Simulation summary

## YLa$_{5}$O$_{9}$ in P3m1, no. 156, neutral lanthanum monovacancy (site 4 of 5), 45-atom cell
GGA-PBE results
mean outward shift of the defect site's first shell of neighbours: 0.386 Å
largest shift of a host atom: 1.300 Å

## Bi$_{2}$In$_{2}$Ni$_{3}$ in C2/m, no. 12
GGA-PBE results
volume: 20.2 Å³ per atom

## Pt2Mo-type VNi2 in Immm, (110) surface, 10.3 Å film
MACE-MPA-0 (machine-learned potential) results
surface energy: 2.27 J/m²

## LiF in Fm$\bar{3}$m, no. 225, neutral lithium monovacancy, 54-atom cell, Li-rich
PET-OMat-S (machine-learned potential) results
formation energy: 4.98 eV

## NaAsF$_{6}$ in Fm$\bar{3}$m, no. 225, (001)-oriented surface, 12.1 Å film
HSE results
calculated smallest direct gap: 7.546 eV

## vacancy-ordered double perovskite Rb$_{2}$TeCl$_{6}$, (111)-oriented surface, 6.1 Å film
r²SCAN results
ionization energy: 6.40 eV

## hcp Rh in P6$_{3}$/mmc, no. 194
GGA-PBE results
volume: 14.1 Å³ per atom
experiment: Rh (Fm-3m): volume 13.75 Å³/atom (diffraction)

## ordered CdSn$_{0.5}$Ge$_{0.5}$O$_{3}$ in R3, no. 146
GGA-PBEsol results
formation energy: -1.48 eV per atom

## orthorhombic SiP, 2D sheet, 2 layers
MS2 results
ionization energy: 5.72 eV

## ordered Sr$_{0.25}$Ca$_{0.75}$ in Pm$\bar{3}$m, no. 221
BLYP results
remark: doubtful: it includes the strain energy of another functional's geometry
energy of mixing from Sr and Ca in the Fm-3m structure: 12.55 meV/atom

## Sb4S3Te2Se in Pm
r²SCAN+D3(BJ) results
electron effective mass: 0.27 electron masses

## NbHfCN in R3m, no. 160, (11$\bar{2}$0)-oriented surface, 9.5 Å film
GGA-PBE results
remark: doubtful: it includes the strain energy of another functional's geometry
surface energy: 2.84 J/m²

## L10 NiCu in P4/mmm, (110) surface, 7.0 Å film
GGA-PBEsol results
work function: 4.94 eV

## ordered GaSe$_{0.25}$S$_{0.75}$ in Cm, no. 8, 2D sheet, 1 layer
MACE-MPA-0+D3(BJ) (machine-learned potential) results
cleavage energy: 0.32 J/m²

## rutile SnO$_{2}$, (100)-oriented surface, 11.9 Å film
HSE06@PBE results
ionization energy: 9.30 eV
experiment: SnO2 (P42/mnm): ionisation energy 7.9 eV

## InScYN$_{3}$ in I4mm, no. 107, (110)-oriented surface, 7.1 Å film
GGA-PBE results
electron affinity: 2.94 eV

## MoN in P63/mmc
rVV10 results
density of states within about 0.4 eV of the Fermi level: 0.392 states/eV per atom

## ordered Cd$_{0.25}$Zn$_{0.75}$S$_{0.5}$Se$_{0.5}$ in Cmm2, no. 35, neutral sulfur monovacancy, 32-atom cell
GGA-PBEsol results
mean outward shift of the defect site's first shell of neighbours: -0.175 Å
largest shift of a host atom: 0.950 Å

## gamma-TaNO, (001)-oriented surface, 12.9 Å film
GGA-PBE results
calculated smallest direct gap: 1.852 eV
experiment: bulk TaNO (C2/m): smallest direct gap 2.59 eV (powder, optical)

## GeSb$_{2}$Te$_{4}$ in R3m, no. 160, 2D sheet, 1 layer
rev-vdW-DF2 results
remark: doubtful
ionization energy: 5.32 eV

## ordered In$_{0.8}$Al$_{0.2}$P$_{0.2}$As$_{0.8}$ in R3m, no. 160, (11$\bar{2}$0)-oriented surface, 8.6 Å film
r²SCAN results
ionization energy: 5.33 eV

## Bi$_{2}$O$_{2}$S in I4/mmm, no. 139, (101)-oriented surface, 3.7 Å film
HSE06@PBE results
calculated smallest direct gap: 3.048 eV

## MgSiN$_{2}$ in R3m, no. 160, (11$\bar{2}$0)-oriented surface, 9.3 Å film
HSE06@PBE results
calculated smallest direct gap: 2.842 eV
experiment: MgSiN2 (Pna21): smallest direct gap 6.35 eV (film, optical transmittance)

## ordered Mg$_{0.5}$Cd$_{0.25}$Zn$_{0.25}$S in P3m1, no. 156
RPBE results
remark: doubtful: it includes the strain energy of another functional's geometry
formation energy: -1.05 eV per atom

## AlInO3 in R3c
PBE+D3(BJ) results
remark: doubtful: it includes the strain energy of another functional's geometry
formation energy: -2.27 eV per atom

## rocksalt BaTe
PET-OMat-S+D3(BJ) (machine-learned potential) results
volume: 42.8 Å³ per atom
experiment: volume 42.62 Å³/atom (diffraction)

## ordered Ga$_{0.5}$In$_{0.5}$Sb in P3m1, no. 156, (11$\bar{2}$0)-oriented surface, 6.8 Å film
LAK results
electron affinity: 4.27 eV

## WSSe in P$\bar{3}$m1, no. 164, 2D sheet, 4 layers
r²SCAN+D3(BJ) results
cleavage energy: 0.49 J/m²

## HfZr3Ti2N6 in Amm2, O substituting for N (site 5 of 6), 16.7% O
PW91 results
density of states within about 0.4 eV of the Fermi level: 0.384 states/eV per atom

## SnHfGeSiO$_{8}$ in Imm2, no. 44
HSE results
remark: doubtful: it includes the strain energy of another functional's geometry
energy of mixing from Sn2GeSiO8 and Hf2GeSiO8 in the Imm2 structure: 5.554 meV/atom

## Li$_{2}$HCl in R$\bar{3}$m, no. 166, (10$\bar{1}$0)-oriented surface, 3.8 Å film
GGA-PBEsol results
calculated band gap: 3.34 eV

## PtPdTe$_{2}$ in R3m, no. 160, sulfur substitutional on tellurium (next to 3 Pd), 1 in 14
optB88-vdW results
density of states within about 0.4 eV of the Fermi level: 0.489 states/eV per atom